First-principles data

Formula; Space group; Case; measured; Functional; Result
TlPbMn2SeBr5; P21/m; -; -; r²SCAN+U+rVV10; "crystal density 5.99 g/cm^3; energy relative to the most stable decomposition products 19 meV/atom"
BaPtO3; Cmcm; temperature: 300; -; Boltzmann equation in PET-MAD, on a structure that the potential relaxed and DFT didn't; "coherence fraction κ_C/κ_L at 300 K (MLIP, BTE) 0.78 %; four-phonon scattering fraction for heat-carrying phonons at 300 K (BTE, MLIP) 7.1 %; MFP below which phonons contribute 50% of κ_lat at 300 K (ML potential, BTE) 51.9 nm; lattice thermal conductivity κ_a at 300 K (Boltzmann transport, ML potential) 36.19 W m-1 K-1; b-axis lattice thermal conductivity at 300 K (machine-learned interatomic potential, phonon BTE) 11.51 W m-1 K-1; phonon thermal conductivity along the c axis at 300 K from the BTE with an ML potential 18.66 W m-1 K-1"
perovskite LiNiH3; -; -; -; r2SCAN; mean atomic volume 7 Å^3/atom
ScMnCo4Sn2; I41/amd; -; -; PBEsol; net magnetic moment μ 0.8 μ_B/atom
CaHgTi2O6; P42/nmc; -; -; r2SCAN; mean atomic volume 11 Å^3/atom
MgHf3S6; R-3; -; -; r²SCAN+rVV10; mean atomic volume 21 Å^3/atom
CaPb4Se5; P4/nmm; -; -; strained cells' stresses (r²SCAN+rVV10); longitudinal elastic stiffness given to AMSET 95 GPa
Ga2HfSnO7; P-1; -; -; MPB, on r²SCAN with the gap of HSE06; minimum wavelength for anomalous GVD in a waveguide 576 nm
CoPtO3; R-3; -; -; r2SCAN; formation energy -0.8 eV per atom
calcite-type GaBO3; R-3c; -; volume 8.53 Å³/atom (100 K, diffraction); r²SCAN, at 300 K with vibrations; equilibrium volume at 300 K (r2SCAN + phonons) 8.67 Å^3/atom
La2AcPo3; Immm; -; -; r²SCAN, from the optical spectrum; free-carrier plasma energy 4.33 eV
Sb2AsSe; Cm; -; -; r²SCAN+rVV10; compression modulus 42 GPa